Calculated properties

DFT-PBE gives potassium peroxide (KO) (P6̄2m) a calculated lowest direct bandgap of 2.135 eV.
RPBE predicts that cubic Laves phase SrPd2 (Fd-3m) has a mean density of states in a window of roughly ±0.2 eV centred on EF of 0.413 states/eV per atom.
DFT (r2SCAN) predicts that N₃Nb₂Ta (Pmn2₁) (-0.8% equibiaxial strain in (001)) has a largest Nb–ligand distance in the first coordination shell of 2.238 Å and a lattice strain perpendicular to the (001) planes of 0.453 %.
DFT-PBE predicts that ordered In₀.₅Ga₀.₅N (P3m1) (ε_[11̄00] = +2.4%, uniaxial) has a mean transverse strain ε_trans of -0.610 %.
PET-OMat-S (machine-learned potential) gives CoNiRu₂Si₈ (Cm) (ε_[001] = -3%, uniaxial) a mean atomic volume of 13.8 Å³/atom.
PW91 predicts that ordered Cs₀.₂₅K₀.₇₅ (Fm3̄m) (remark: without LO-TO splitting) has a highest optical phonon frequency at Γ of 63 1/cm.
Measurements on unstrained LiFeS2O8 (P21/c) find an ordered moment of 4.33 μB (for Fe, 1.85 K, neutron powder diffraction). HSEsol predicts that LiFeS2O8 (C2/m) (+1.5% biaxial strain in the (100) plane) has a largest local magnetic moment (spin contribution) of 4.278 μ_B.
r2SCANh predicts that Pb2TiZrO6 (Amm2) has a calculated VBM–CBM gap of 3.36 eV.